CoIn (P6/mmm) was studied in r2SCAN meta-GGA (remark: the crystal is unstable), where its energy released in the reaction with solid sulfur equals 1.45 eV per S atom.
chromium diboride (CrB₂) (Cmmm) (double counting: fixed, bands: r2scan, kelvin: 600) was studied in r2SCAN+DMFT at 600 K with a fixed double counting, where its spectral weight on magnetic ions normalised to the total at the poorer edge of the DMFT energy gap, assigned 0 if there is no gap or a broad band sets it equals 0.00 %.
Cu₂GaAlS₄ (I4̄2m) was studied in r2SCAN meta-GGA, where its density equals 3.97 g/cm³, its decomposition energy ΔEd (compound minus competing phases) equals 13 meV/atom and its cohesion energy equals 4.08 eV atom⁻¹.
Within r2SCAN+rVV10, CrBi3As (P4/nmm) is found to have a maximum local magnetic moment of 3.00 Bohr magnetons, a μ_0M_s of 0.00 T, an absolute spin polarisation at the Fermi level of 0.00 % and a magnetic energy difference ΔE = E_other − EFM (lowest-energy other order) of -102 meV per magnetic atom.
FeTi₃N₂ (P6₃/mmc) was studied in DFT (PBEsol), where its bulk elastic modulus equals 222 GPa.
BiAuO(SO₄) (P1̄) was studied in r2SCAN+rVV10, where its heat of formation equals -1.2 eV atom⁻¹.
Within r2SCAN+rVV10, CrHfTiO₇ (P3̄) is found to have a volume of 13 Å3/atom.
Within r2SCAN meta-GGA, Al₃NbO₆ (P2₁/c) is found to have a heat of formation of -3.1 eV atom⁻¹.
Ta₃O₄N (P3̄c1) was studied in r2SCAN meta-GGA, where its density equals 10.86 g/cm³, its decomposition energy ΔEd (compound minus competing phases) equals 48 meV/atom, its cohesion energy equals 7.48 eV atom⁻¹ and its N(EF) equals 0.01 per eV per atom.
FeCo₈Ir₃B₄ (Pm) was studied in the RPA on the volume (on r2SCAN's orbitals), where its equilibrium volume V0 within the random phase approximation (RPA) equals 10.25 Å3/atom.
Within r2SCAN meta-GGA, Mg4SnB2 (C2/m) is found to have a decomposition energy ΔEd (compound minus competing phases) of 58 meV/atom and a N(EF) of 0.27 per eV per atom.
Within r2SCAN meta-GGA, CdBeO₂ (P4̄2₁m) is found to have a heat of formation of -2.1 eV atom⁻¹.
HfVPt₆ (Fm3̄m) (double counting: fixed, bands: r2scan, kelvin: 600) was studied in r2SCAN+DMFT at 600 K with a fixed double counting, where its spectral weight on magnetic ions normalised to the total at the poorer edge of the DMFT energy gap, assigned 0 if there is no gap or a broad band sets it equals 0.00 %.
SnIrS₄ (P1̄) was studied in r2SCAN+rVV10, where its volume equals 21 Å3/atom.
Al₄As₂Se₃ (P1) was studied in r2SCAN+rVV10, where its magnetization M equals 0.0 Bohr magnetons per atom.
Zn7Al2Sn2GeTe8 (P-4m2) was studied in HSE06 hybrid DFT, where its calculated minimum direct band gap equals 0.52 eV and its calculated energy gap including spin-orbit interaction equals 0.37 eV.
Within r2SCAN meta-GGA, Ba2Sc2Se5 (C2/c) is found to have a density of 4.70 g/cm³, a decomposition energy ΔEd (compound minus competing phases) of 63 meV/atom and a cohesion energy of 4.87 eV atom⁻¹.
Ti4CrAl3 (P4/mmm) was studied in r2SCAN meta-GGA, where its bulk elastic modulus equals 109 GPa.
Within the learned potential PET-MAD, at its own relaxed structure and not DFT's, In2NbO3 (Cmcm) is found to have a MLIP-relaxed volume of 19.57 Å3/atom, a formation energy ΔEf with structures relaxed and evaluated by a machine-learned interatomic potential of -1.693 eV atom⁻¹ and a machine-learned force field energy above the hull of competing phases at MLFF-optimised geometries of 267 meV/atom.
LiFe₂Mo₃N₆ (Cmcm) was studied in DFT (PBEsol), where its maximum local magnetic moment equals 3.13 Bohr magnetons, its μ_0M_s equals 0.00 T, its absolute spin polarisation at the Fermi level equals 0.00 % and its magnetic energy difference ΔE = E_other − EFM (lowest-energy other order) equals -110 meV per magnetic atom.
Within r2SCAN+rVV10, Al2Te2S (P21/c) is found to have a volume of 29 Å3/atom.
Within HSE06 hybrid DFT, Sr3PbPoTe3 (Pm-3m) is found to have a calculated minimum direct band gap of 1.86 eV.
YNiHfN3 (Fddd) was studied in r2SCAN meta-GGA, where its density equals 8.89 g/cm³, its decomposition energy ΔEd (compound minus competing phases) equals 47 meV/atom, its cohesion energy equals 6.26 eV atom⁻¹ and its N(EF) equals 0.08 per eV per atom.
Within r2SCAN+rVV10, CrSiTeO7 (P-1) is found to have a heat of formation of -1.9 eV atom⁻¹.
SrAu₄S₃ (P2/m) was studied in r2SCAN meta-GGA, where its calculated energy gap equals 1.0 eV.
MoMnC (Fdd2) was studied in DFT (PBEsol), where its heat of formation equals -0.1 eV atom⁻¹.
Ag₄Cu₅O₁₀ (P1̄) was studied in r2SCAN meta-GGA, where its bulk elastic modulus equals 66 GPa.
The (103) facet of lanthanum oxyselenide (La₂O₂Se) (I4/mmm) was studied in r2SCAN+rVV10, where its surface energy γ equals 0.9 J/m2.
The (111) surface of TeO2 (P21/c) was studied in r2SCAN+D4 (remark: perhaps lowered by a distortion), where its surface energy γ equals 0.5 J/m2.
AuGaHfO3 (P21/c) was studied in r2SCAN meta-GGA, where its heat of formation equals -2.4 eV atom⁻¹.
MnIr₃Ga₂ (P3̄m1) was studied in r2SCAN meta-GGA, where its density equals 15.39 g/cm³, its decomposition energy ΔEd (compound minus competing phases) equals -12 meV/atom, its cohesion energy equals 5.55 eV atom⁻¹ and its N(EF) equals 0.24 per eV per atom.
Experimentally, CoTe2 (Pnnm) has a volume of 21.60 Å³/atom (diffraction). Within r2SCAN+rVV10, pyrite-type cobalt ditelluride is found to have a volume of 21 Å3/atom.